With CHGNet 0.3.0+D3(BJ) (machine-learned potential), we obtain for ZnMg$_2$O$_3$ (space group Immm) ((001) plane strained biaxially by +4.5%) an E(ε) − E(0) of 32.47 meV per atom and a mean in-plane stress σ$_∥$ (positive = tensile) of 11.69 GPa.
Calculations on rock-salt strontium monotelluride (space group Fm$\bar{3}$m) ((001) in-plane biaxial strain of +3%, no out-of-plane cell relaxation) with WC yield a directionally averaged hole effective mass (harmonic mean) of 0.344 m_0.
Calculations on TlGaS2 (space group I4/mcm) with r2SCAN meta-GGA yield an enthalpy of formation of -0.74 eV per atom.
Calculations on MnMgSe$_2$ (space group P$\bar{4}$m2) with r2SCAN+rVV10 yield a largest atomic spin magnetic moment of 4.256 Bohr magnetons.
Calculations on HfZr2N3 (space group P-3m1) (-1.2% uniaxial strain along [11-20]) with r2SCAN meta-GGA yield a mean density of states in a window of roughly ±0.4 eV centred on E$_F$ of 0.312 states/eV per atom, an E(ε) − E(0) of 1.822 meV per atom and an applied uniaxial stress (σ > 0 for tension) of -4.151 GPa.
With GGA-PBEsol, we obtain for In4PSb3 (space group Cm) (+1.6% biaxial strain in the (010) plane) an E(ε) − E(0) of 4.604 meV per atom and a mean in-plane stress σ$_∥$ (positive = tensile) of 1.425 GPa.
With GGA-PBEsol, we obtain for SnGe$_2$SeTe$_2$ (space group P3m1) a unit cell dimension a of 4.170 Å, a lattice constant c of 10.43 Å, a mass per unit volume of 6.325 g/cm3, an average nearest-neighbor distance ⟨d$_{NN}$⟩ of 2.841 Å, a shortest Te nearest-neighbour distance of 2.840 Å and a distance from tellurium to the furthest atom in its first coordination sphere of 3.096 Å.
Calculations on Co$_2$PdPt (space group C2/m) with EAM (force field) yield a G$_{VRH}$ of 66.84 GPa, a Young's modulus (Voigt–Reuss–Hill average) of 182.4 GPa, a Poisson's ratio ν$_H$ in the Hill approximation of 0.364, an aggregate compressional wave velocity V$_P$ of 4.836 km s⁻¹, a shear sound speed (polycrystalline) of 2.235 km s⁻¹ and a θ$_D$^el of 318.7 K.
Calculations on huanzalaite (magnesium tungsten oxide) with MACE-MPA-0+D3(BJ) (machine-learned potential) yield a volume per atom of 11.3 Å³ per atom. Measurements on MgWO4 (P2/c) find a volume of 10.98 Å³/atom (diffraction).
With GGA-PBEsol, we obtain for ordered In$_{0.5}$Al$_{0.5}$P$_{0.5}$Sb$_{0.5}$ (space group P3m1) a volume per atom of 26.9 Å³ per atom.
With GGA-PBE, we obtain for Cd3ZnSe4 (space group P3m1) (+3% shear strain between [11-20] and [1-100]) an electron effective mass m* of 0.06 m_0.
With GGA-PBE, we obtain for ZnSnTe$_2$ (space group P4/mmm) a mean density of states in a window of roughly ±0.2 eV centred on E$_F$ of 0.590 states/eV per atom and an average v$_F$ of 7.075 10⁵ m/s.
Calculations on ZrTiGe2 (space group Pmma) (+4.5% shear strain between [010] and [001]) with GGA-PBEsol yield an average nearest-neighbor distance ⟨d$_{NN}$⟩ of 2.694 Å and a shortest Ge nearest-neighbour distance of 2.694 Å.
Calculations on Mn$_2$VTiB$_2$ (space group Fmm2) (shear strain of +4.5% between the [010] and [100] directions) with SevenNet-l3i5 (machine-learned potential) yield an E(ε) − E(0) of 10.95 meV per atom and a shearing stress (τ) of 7.748 GPa.
With DFT-LDA, we obtain for an ultrathin sheet of gallium(II) selenide (uniaxial strain ε$_{xx}$ = +1%, x ∥ shortest lattice vector) an E(ε) − E(0) of 0.703 meV per atom and a uniaxial stress (tension positive) of 0.746 N/m.
With Tersoff (force field), we obtain for CSi$_3$ (space group P3m1) (-0.5% axial strain in the [0001] direction) an E(ε) − E(0) of 0.325 meV per atom and an applied uniaxial stress (σ > 0 for tension) of -1.433 GPa.